Compound & Symmetry & Theory & Volume [Å3/atom] & experiment \\
\hline
monoclinic TlAgCdSe$_2$ & P2$_1$/c, #14 & r2SCAN+rVV10 & 26.4 & - \\
K2NaBiO4 & P2/c & DFT (PBE) & 16.2 & - \\
hexagonal Ta5Si3 & P63/mcm & r2SCAN meta-GGA & 15.9 & Ta5Si3 (I4/mcm): volume = 15.76 Å³/atom (diffraction) \\
orthorhombic La$_2$MnFe$_3$Si$_4$ & C222, #21 & r2SCAN meta-GGA & 17.5 & - \\
BaRh2Sb & P63/mmc & r2SCAN+rVV10 & 24.3 & - \\
rhombohedral TlBa$_2$SbO$_6$ & R$\bar{3}$, #148 & r2SCAN meta-GGA & 14.9 & - \\
tetragonal NiPt$_5$Ga$_2$ & I4/mmm, #139 & r2SCAN meta-GGA & 14.4 & - \\
tetragonal BaCa$_2$ & I4/mmm, #139 & r2SCAN meta-GGA & 50.4 & - \\
monoclinic Cu$_2$SnBr$_6$ & C2, #5 & r2SCAN+rVV10 & 26.8 & - \\
tetragonal cupric oxide & P4$_2$/mmc, #131 & r2SCAN meta-GGA & 10.8 & CuO (C2/c): volume = 10.11 Å³/atom (diffraction) \\
LiCrS2 & Fd-3m & r2SCAN meta-GGA & 15.8 & LiCrS2 (P-3m1): volume = 15.57 Å³/atom (diffraction) \\
triclinic RbFeF$_3$ & P$\bar{1}$, #2 & r2SCAN+U & 15.4 & - \\
cubic Sr$_2$CrOsO$_6$ & Fm$\bar{3}$m, #225 & r2SCAN+rVV10 & 11.8 & - \\
orthorhombic RbNaPdH$_2$ & Cmcm, #63 & r2SCAN meta-GGA & 19.2 & - \\
monoclinic Sr$_2$SiS$_4$ & P2$_1$, #4 & r2SCAN meta-GGA & 25.5 & - \\
triclinic niobium pentachloride & P$\bar{1}$, #2 & r2SCAN meta-GGA & 28.5 & NbCl5 (C2/m): volume = 26.79 Å³/atom (diffraction) \\
tetragonal U$_2$PtC$_2$ & I4/mmm, #139 & DFT (PBEsol) & 15.0 & - \\
monoclinic Bi$_6$O$_7$Se$_2$ & C2, #5 & r2SCAN+D4 & 18.7 & - \\
monoclinic Pd$_2$IBrCl$_2$ & Pc, #7 & r2SCAN+rVV10 & 25.2 & - \\
monoclinic MgTaO$_3$(OH) & Pm, #6 & r2SCAN meta-GGA & 10.0 & - \\
HfTa2Co2Si3 & Cmcm & DFT (PBE) & 14.3 & - \\
monoclinic Na$_2$CdS$_2$ & P2$_1$/c, #14 & r2SCAN meta-GGA & 23.4 & - \\
triclinic CrSiF$_6$ & P$\bar{1}$, #2 & r2SCAN+rVV10 & 11.2 & - \\
tetragonal Rh$_2$NbSn & I4/mmm, #139 & DFT (PBE) & 16.4 & - \\